DFT results

Compound	System	Method	Work function [eV]	measured
rock-salt niobium monocarbide	(001)-oriented surface, 8.9 Å thin film	DFT-PBEsol	3.7	NbC (Fm-3m): work function 4.1 eV